First-principles data

(0 0 1) tetragonal Ba2IrO4 surface [I4/mmm, no. 139], film 19.6 angstroms in thickness
functional: optB88-vdW
calculated energy gap: 0.00 eV
experimental value: Ba2IrO4 (I4/mmm): band gap 0.11 eV (film, 295 K, optical absorption edge)

monoclinic In2SSe2 [Cm, no. 8], freestanding sheet, 2-layer-thick film
functional: HSE06@PBE
calculated energy gap: 1.38 eV

hexagonal SnSSe [P63mc, no. 186], freestanding sheet, number of layers: 1
functional: DFT (LDA)
calculated energy gap: 0.78 eV
experimental value: SnSSe (alloy, P-3m1): band gap 1.59 eV (nanostructure, diffuse reflectance)

γ-CuI [F-43m]
functional: HSEsol
calculated energy gap: 2.52 eV
experimental value: band gap 2.95 eV (sphalerite, 298 K, direct)

(1 0 0) tetragonal calcium pernitride surface [I4/mmm, no. 139], film 10.6 angstroms in thickness
functional: DFT-PBEsol
calculated energy gap: 0.00 eV

Ni2Cu3, (001) surface slab, ~13 Å thick ({110} of the parent cubic lattice), outermost Ni replaced by Pt
functional: DFT-PBE
calculated energy gap: 0.00 eV

monoclinic PtP2SnSe6 [C2, no. 5], freestanding sheet, number of layers: 1
functional: HSE06@PBE
calculated energy gap: 1.58 eV

AgBiOCl2 [Cmcm], sheet, 1 layer
functional: HSE06@PBE
calculated energy gap: 2.58 eV

KNi2Se2 [I4/mmm], (101) surface, 3.7 Å film
functional: DFT (LDA)
calculated energy gap: 0.00 eV
experimental value: bulk KNi2Se2 (I4/mmm): band gap 0 eV (metallic, no gap)

tetragonal Bi2OS2 [P4/nmm, no. 129], freestanding sheet, 2-layer-thick film
functional: r2SCAN+D3(BJ)
calculated energy gap: 0.82 eV
experimental value: bulk Bi2OS2 (tetragonal layered, CeOBiS2 type, P4/nmm): band gap 0.99 eV (powder, diffuse reflectance)

(0 1 0) orthorhombic stannous sulfide surface [Pnma, no. 62], film 4.0 angstroms in thickness
functional: hybrid DFT (HSE06)
calculated energy gap: 1.83 eV
experimental value: bulk SnS (alpha-SnS, orthorhombic Pnma): band gap 1.05 eV

(11-20) trigonal GaAlAsSb surface [P3m1, no. 156], film 8.4 angstroms in thickness
functional: hybrid DFT (HSE06)
calculated energy gap: 1.79 eV